DFT results

cubic PbTiO3 in Pm-3m | B3LYP | enthalpy of formation -2.47 eV/atom [expt.: PbTiO3 (P4mm): formation enthalpy -1194 kJ/mol (298 K, Kubaschewski's thermochemical tables)]